C34H24S2 (C2/c): theory against experiment

Volume
- calculated, rVV10: 9.785 Å³/atom
- calculated, r2SCAN+D4: 9.819 Å³/atom
- calculated, r2SCAN+D3(BJ): 9.719 Å³/atom
- calculated, HSE06+D3(BJ): 9.795 Å³/atom
- calculated, DFT (LDA): 9.154 Å³/atom
- calculated, SCAN+rVV10: 9.56 Å³/atom
- measured: 10.10 Å³/atom (93 K, diffraction)